Computed values

[r2SCAN] Cr₂IrB₂ in Cmcm, No. 63: volume = 9.9 Å³ per atom
[r2SCAN] SrCuAl3 in I4mm: volume = 20.2 Å³ per atom
[r2SCAN] CsAcGeO₄ in P2₁/m, No. 11: volume = 20.6 Å³ per atom
[r2SCAN] Ca₂BiF in P4/nmm, No. 129: volume = 24.2 Å³ per atom
[r2SCAN] Sr(ClO₃)₂ in Fdd2, No. 43: volume = 15.1 Å³ per atom
[r2SCAN+U+rVV10] K2Mn3Br8 in C2/m: volume = 31.2 Å³ per atom
[r2SCAN+U] Ba₂MnO₃F in P4/nmm, No. 129: volume = 15.8 Å³ per atom
[r2SCAN+U] Hg₂Mn₃O₈ in C2/m, No. 12: volume = 11.7 Å³ per atom
[r2SCAN+U] TiO in P1, No. 1: volume = 11.1 Å³ per atom; vs measured: TiO (Fm-3m): volume 9.11 Å³/atom (diffraction)
[r2SCAN] Sr2Ca5Mg in I4/mmm: volume = 43.1 Å³ per atom
[r2SCAN] K2PrNpO6 in Fm-3m: volume = 16.8 Å³ per atom
[r2SCAN] Hf₂Cr₃Al in R3̄m, No. 166: volume = 16.8 Å³ per atom